Simulation summary

cubic Cr3W [Fm-3m] by r²SCAN => W 5d contribution to N(E_F) in states per eV per W atom 0.13, Cr 3d contribution to N(E_F) in states per eV per Cr atom 0.14
TiCrAs2 [P-3m1] by r²SCAN => Cr–As nearest-neighbor distance 2.54 Å, Ti–As nearest-neighbor distance 2.61 Å
tetragonal CrNbW4 [P4/mmm] by r²SCAN => average Bader charge of Nb 0.72 e, average Bader charge of W -0.25 e, average Bader charge of Cr 0.29 e
orthorhombic CaCeCuSe3 [Cmcm] by r²SCAN+rVV10 => m*_DOS (electrons) 1.3 m₀, N_C (300 K) 3.7e+19 per cm³, ΔE to next CB (same spin) 0.12 eV, density of states effective mass of holes 32 m₀, 300 K effective density of valence-band states N_V 4.5e+21 per cm³, ΔE to next VB (same spin) 0.00 eV
monoclinic Po5Ra6 [C2/m] by r²SCAN+rVV10 => ⟨V_Bader⟩(Ra) 41.0 Å3, ⟨V_Bader⟩(Po) 63.8 Å3
tetragonal CuTiZr [P4/nmm] by r²SCAN => G 50.1 GPa, tensile modulus 132 GPa, lateral contraction ratio ν 0.32, mass density 6.54 g/cm3, B 122 GPa, universal anisotropy index A^U 0.40
tetragonal Cr2GeMnN [I4/mcm] by r²SCAN => Cr–N nearest-neighbor distance 1.97 Å, Mn–N nearest-neighbor distance 2.07 Å, Cr–Ge nearest-neighbor distance 2.49 Å
HgPuCl6 [C2/m] by HSE06 => computed minimum direct band gap 2.24 eV
stannite Cu2MgS4Sn by r²SCAN => ⟨V_Bader⟩(Cu) 14.2 Å3, ⟨V_Bader⟩(Mg) 6.4 Å3, ⟨V_Bader⟩(Sn) 18.7 Å3, ⟨V_Bader⟩(S) 27.9 Å3
tetragonal Ba4FIn2 [I4/mmm] by r²SCAN (remark: metallic, and in good metals electrons carry most of the heat) => bulk-to-shear modulus ratio 2.26, compressional wave velocity 2.79 km s⁻¹, transverse acoustic velocity 1.47 km s⁻¹, Debye sound velocity v_D 1.65 km s⁻¹, θ_Debye 144 K, κ_min 0.27 W m-1 K-1
monoclinic CeCsLiS3 [P21/m] by HSE06 => computed E_gap 2.22 eV
TlIn2TiBr6 [P-1] by r²SCAN+U+rVV10 => μ_0M_s 0.035 T
Ni6ZnAl8 [R-3] by r²SCAN => Ni–Al nearest-neighbor distance 2.41 Å, Ni–Zn nearest-neighbor distance 2.43 Å
Y5Ir2O12 [C2/m] by r²SCAN => bulk-to-shear modulus ratio 2.35, compressional wave velocity 6.17 km s⁻¹, transverse acoustic velocity 3.22 km s⁻¹, Debye sound velocity v_D 3.60 km s⁻¹, θ_Debye 453 K, κ_min 1.3 W m-1 K-1
triclinic Cl2Zr [P-1] by r²SCAN+rVV10 => volume per atom 23.6 Å³ per atom; vs experiment: Cl2Zr (R3m): volume 21.33 Å³/atom (diffraction)
monoclinic SSeSi [C2/m] by r²SCAN+rVV10 => average Bader charge of Si 2.49 e, average Bader charge of Se -1.14 e, average Bader charge of S -1.35 e